[DFT (LDA)] ZnBi₂O₆ (space group Pmn2₁, No. 31), under uniaxial strain of +2.4% in the [010] direction: calculated energy gap = 0.00 eV; vs measured: unstrained ZnBi2O6 (P42/mnm): band gap = 1.7 eV (powder, optical band gap)
[DFT-PBEsol] ThZn₂ (space group P6/mmm, No. 191), under +2.4% shear between [11̄00] and [112̄0]: calculated energy gap = 0.00 eV
[DFT-PBEsol] FeCd13 (space group C2/m), +1.5% uniaxial strain along [010]: calculated energy gap = 0.00 eV
[HSE06@PBE] B₃N₂P (space group Cm, No. 8): calculated energy gap = 2.01 eV
[PBE+D3(BJ)] β-GaSe (space group P63/mmc), at 1 GPa: calculated energy gap = 0.85 eV; vs measured: GaSe (P63/mmc) at ambient pressure: band gap = 2.0 eV
[GFN1-xTB (tight binding)] W₂MoS₃Se₃, free-standing 2D crystal, isotropic in-plane strain of +2%: calculated energy gap = 1.50 eV
[DFT-PBE] ordered Al₀.₇₅Ga₀.₂₅Bi (space group P4̄3m, No. 215): calculated energy gap = 0.00 eV
[DFT-PBEsol] ordered Zr₀.₅Ti₀.₅O₂ (space group R3̄m, No. 166), under 1.5 GPa: calculated energy gap = 1.55 eV; vs measured: Zr0.5Ti0.5O2 (alloy, Pbcn) at ambient pressure: band gap = 3.65 eV (diffuse reflectance at room temperature)
[DFT-PBE] ordered Ga₀.₅Al₀.₅ (space group R3̄m, No. 166), under +1.5% shear between [11̄00] and [0001]: calculated energy gap = 0.00 eV
[WC] B27-titanium monoboride, under +6.75% shear between [001] and [010]: calculated energy gap = 0.00 eV; vs measured: unstrained TiB (Pnma): band gap = 0 eV (a metal, no gap)
[PBE0] ordered InP₀.₇₅As₀.₂₅ (space group Amm2, No. 38): calculated energy gap = 1.79 eV
[DFT (LDA)] cubic lead titanate (space group Pm3̄m, No. 221): calculated energy gap = 1.57 eV
[DFT (LDA)] W5Co3Pt2 (space group P4/mmm), +4.5% shear strain between [001] and [100]: calculated energy gap = 0.00 eV
[DFT-PBE] Ca5ZnO6 (space group P-6m2), +1.5% biaxial strain in the (0001) plane: calculated energy gap = 2.30 eV
[DFT-PBE] HfNb₃O₈ (space group C2/m, No. 12): calculated energy gap = 0.00 eV
[PBE0] ScBiO3 (space group P63/mmc): calculated energy gap = 3.48 eV
[r²SCAN+rVV10] TaTi3S8 (space group P-3m1), on the lattice of TaTi3Se8: calculated energy gap = 0.00 eV
[DFT-PBEsol] zirconium diselenide (ZrSe₂), free-standing 2D crystal, +1.5% in-plane uniaxial strain perpendicular to the shortest lattice vector: calculated energy gap = 0.34 eV
[GW (G₀W₀@PBE)] YAl3N4 (space group Pm), on the lattice of InAl3N4: calculated energy gap = 3.54 eV
[DFT-PBEsol] WMoSi4 (space group P2), +1.6% biaxial strain in the (010) plane, other dimensions held: calculated energy gap = 0.00 eV
[DFT-PBE] SrCaTi2O6 (space group I-42m): calculated energy gap = 2.28 eV
[PBEsol+D3(BJ)] ZnSnO2 (space group P4/nmm), on the lattice of CdSnO2: calculated energy gap = 1.44 eV
[hybrid DFT (HSE06)] YScAl2N4 (space group Pmm2), -4.5% uniaxial strain along [100]: calculated energy gap = 1.65 eV
[DFT (LDA)] HgPNI₂ (space group Amm2, No. 38): calculated energy gap = 0.95 eV
[rev-vdW-DF2] TiPdGe (space group P-62m), -3% biaxial strain in the (0001) plane: calculated energy gap = 0.00 eV
[WC] TaNbGe2 (space group R-3m): calculated energy gap = 0.00 eV
[GW (G₀W₀@PBE)] ordered W₀.₅Mo₀.₅O₃ (space group Amm2, No. 38), under +2.4% shear between [100] and [010]: calculated energy gap = 2.33 eV
[DFT-PBEsol] CuTe2Br, sheet, on the lattice of CuTe2Cl: calculated energy gap = 0.89 eV
[r²SCAN+rVV10] Pb₈C₇Ge (space group P3m1, No. 156): calculated energy gap = 0.00 eV
[HSE06@PBE] InGa₄AlAs₆ (space group P3m1, No. 156), under uniaxial strain of -0.5% in the [0001] direction: calculated energy gap = 1.03 eV
[SCAN] Ga₃SbPAs (space group P3m1, No. 156): calculated energy gap = 0.00 eV
[PBEsol+D3(BJ)] zinc oxide (ZnO) (space group P4/nmm, No. 129): calculated energy gap = 0.00 eV; vs measured: ZnO (wurtzite): band gap = 3.44 eV (direct, T up to about 10 K)